Crystal & Space group & Case & measured & Theory & Result \\
\hline
Sc$_2$In$_2$GaN$_5$ & No. 160 & (0001) biaxial strain, ε = +0.75% & - & LDA & volume 11.2 Å3/atom \\
4H-ZnS & - & (10$\bar{1}$0) biaxial strain, ε = +0.8% & - & PET-OMat-S+D3(BJ) (machine-learned potential) & energy difference ΔE with respect to the unstrained lattice 0.997 meV/atom; average in-plane stress (tensile positive) 1.044 GPa \\
CuFe & No. 187 & (10$\bar{1}$0) biaxial strain, ε = -1% & unstrained CuFe (alloy, Fm-3m): saturation moment per atom = 1.162 μB (0 K, saturation magnetization) & r2SCAN & magnetization M 1.39 μ_B/atom \\
rock-salt AgF & No. 225 & - & a = 4.92 Å (cF8), density = 7.076 g/cm³ (293 K) & PBE & a-axis lattice constant 5.014 angstrom; D$_{calc}$ 6.683 g/cm3; mean nearest-neighbour distance 2.507 angstrom \\
B$_4$P$_2$AsSb & No. 8 & - & - & PBE & average of the 4 shortest interatomic distances from the B site 2.083 angstrom \\
FeSb$_2$ & No. 58 & - & volume = 20.32 Å³/atom (diffraction) & PBE & volume 20.1 Å3/atom \\
Ag$_2$NiSn & No. 6 & (001) biaxial strain, ε = +0.75% & - & PBEsol & volume 16.4 Å3/atom \\
In$_2$AlAsSb$_2$ & No. 44 & at 3 gigapascals & - & HSE06@PBE & theoretical smallest valence-to-conduction band gap at the same k-point 0.841 eV \\
HfZrO4 & P-4m2 & +3.6% biaxial strain in the (001) plane & - & MACE-MPA-0+D3(BJ) (machine-learned potential) & lowest q = 0 optical phonon frequency ν$_{opt}$ (minus sign if imaginary) -82.26 1/cm \\
HfMoZrTiO$_8$ & No. 3 & - & - & r2SCAN & magnetization M 0.17 μ_B/atom \\
Sc2GaAlO6 & Cm & on the lattice of In2GaAlO6 & - & B3LYP & theoretical bandgap 4.83 eV \\
CdHgS$_2$ & No. 115 & - & - & LDA & C44 25.28 GPa; Poisson's ratio from the Hill-averaged bulk and shear moduli 0.380; longitudinal acoustic velocity (polycrystalline average) 3.698 km s⁻¹; transverse sound velocity v$_t$ of the polycrystalline aggregate 1.629 km s⁻¹; Debye temperature (elastic) 188.3 K \\